Simulation summary

At the PET-MAD-S 1.6 (machine-learned potential) level, Ta2W3Ti2 in R-3m shows a G_Hill of 42.21 GPa, a Young's modulus (Voigt–Reuss–Hill average) of 117.2 GPa, an elastic constant C11 of 244.1 GPa, an elastic constant C12 of 144.2 GPa, an elastic constant C13 of 134.7 GPa and an elastic constant C33 of 258.7 GPa.
At the DFT (PBEsol) level, Rb2RuBr6 in Fm-3m shows a lowest optical phonon frequency at Γ (imaginary shown as negative) of 27.50 cm-1.
At the hybrid DFT (HSE06) level, Cu4Sn2Se3STe2 in P1 shows a ΔEf of -0.3 eV atom⁻¹.
According to r2SCAN+rVV10, Pd2NiAl3 in P4/mmm has an atomic volume of 13 Å³ per atom.
At the DFT (PBEsol) level, WCuIrRh in I-4m2 shows an elastic constant C13 of 257.9 GPa, an elastic constant C33 of 447.0 GPa, an elastic constant C44 of 159.5 GPa, a Poisson's ratio (Hill) of 0.318, a longitudinal sound velocity vl (polycrystalline) of 5.369 km/s and a polycrystalline shear wave velocity of 2.775 km/s.
At the MACE-MPA-0 (machine-learned potential) level, MgZrZn2 in Fm-3m shows a ΔEf of -0.2 eV atom⁻¹.
According to r2SCAN+rVV10, CdNiSnSe4 in I-4 (remark: not the ground state) has a net magnetic moment μ of 0.3 μB per atom.
According to DFT (r2SCAN), Sc3PtRh2Ga3 in P-62m has a density of states within about 0.2 eV of the Fermi energy of 0.636 states/eV per atom.
At the r2SCAN+D3(BJ) level, K5AuI4 in I4/mmm shows a calculated VBM–CBM gap of 3.4 eV.
According to optB88-vdW, Hf2NbTe2 in I4/mmm has a ΔEf of -0.6 eV atom⁻¹.
According to DFT (LDA), Sn2Pb3Si3 in Cmm2 has a density of states within about 0.2 eV of the Fermi energy of 0.169 states/eV per atom.
At the SevenNet-0 (machine-learned potential) level, PrInSe2 in Amm2 shows a lowest optical phonon frequency at Γ (imaginary shown as negative) of 47.04 cm-1.
At the PET-OMat-S (machine-learned potential) level, BaCaN4 in C2 shows a ΔEf of -0.6 eV atom⁻¹.
At the DFT (PBEsol) level, Ni5Al3 in Cmmm (under biaxial strain of -1% in the (100) plane) shows a lowest optical phonon frequency at Γ (imaginary shown as negative) of 133.8 cm-1.
At the DFT (PBEsol) level, BaMn2Sb2 in I4/mmm (remark: not the ground state) shows an atomic volume of 25 Å³ per atom.
According to DFT (r2SCAN), NiWO4 in P2/c (-0.75% biaxial strain in the (010) plane) (remark: not the ground state) has an atomic volume of 11 Å³ per atom. Experiment gives unstrained NiWO4 (P2/c) a volume of 10.65 Å³/atom (diffraction).
At the DFT (r2SCAN) level, GaAl5P6 in C222 shows an a-axis length of 5.475 angstrom, a cell parameter along the b axis of 16.42 angstrom, a unit-cell edge length c of 5.475 angstrom, a ρ of 2.634 g/cm³ and an average distance from each atom to its closest neighbor of 2.370 angstrom.
At the DFT (PBEsol) level, RbNaS in P4/nmm (-1% uniaxial strain along [001]) shows an atomic volume of 27 Å³ per atom. Experiment gives unstrained RbNaS (P4/nmm) a volume of 27.78 Å³/atom (diffraction).
At the hybrid DFT (HSE06) level, AgCu2AsTe4 in I-42m (under biaxial strain of -0.8% in the (001) plane) (remark: doubtful) shows a calculated direct band gap of 0.270 eV.
According to GW (G0W0 from HSE06), C2Cl4S2 in P2_1/c (at p = 3 GPa) has a calculated direct band gap of 5.362 eV.
According to PET-OMat-S (machine-learned potential), Cr2RuIr5 in I4/mmm has a bulk modulus B of 294 GPa.
At the optPBE-vdW level, TaIr2 in Cmcm shows an atomic volume of 16 Å³ per atom.
At the DFT (r2SCAN) level, Ta3Tl in P4/mmm (at p = 1.5 GPa) (remark: without LO-TO splitting) shows a highest Γ-point phonon frequency of 185 cm-1.
According to PBEsol+SOC, chalcopyrite AgInTe2 (remark: doubtful: the gap is so narrow that the bands may be crossed or inverted) has a calculated VBM–CBM gap of 0.0 eV. When it is measured, the band gap is 0.96 eV.
At the DFT (PBEsol) level, AlGa3TiO8 in Cm (at p = 10 GPa) shows an atomic volume of 10 Å³ per atom.
At the GFN1-xTB (tight binding) level, B2PAs in I-42d (-1.5% uniaxial strain along [110]) shows a strain energy Es of 2.901 meV/atom and a uniaxial stress (tension positive) of -5.026 GPa.
At the hybrid DFT (HSE06) level, CaLa2Zn in P4/mmm (under biaxial strain of +0.8% in the (100) plane) shows a calculated VBM–CBM gap of 0.0 eV.
According to DFT (PBEsol), Ca2IrSi in Amm2 has a lowest optical phonon frequency at Γ (imaginary shown as negative) of 89.17 cm-1, an e-ph coupling constant of 0.379 and a mean free path of electrons at 300 K of 6.729 nm.
At the DFT (r2SCAN) level, Mg6SO3Se2 in P1 shows an atomic volume of 17 Å³ per atom.
At the r2SCAN+rVV10 level, Fe2Co3Pd in P4mm (at the lattice parameters of Fe2Co3Ni) shows a density of states within about 0.2 eV of the Fermi energy of 0.571 states/eV per atom, a spin polarisation near the Fermi level of -52.87 % and a largest on-site spin moment of 2.908 μB.
At the DFT (r2SCAN) level, CsLiMgO2 in C2/m shows a mean bond length at the Cs site for 20-fold coordination of 3.440 angstrom.
At the hybrid DFT (HSE06) level, CsRb3Se2 in P-4m2 shows a calculated direct band gap of 2.652 eV and a hole effective mass mh* harmonically averaged over directions of 2.158 m₀.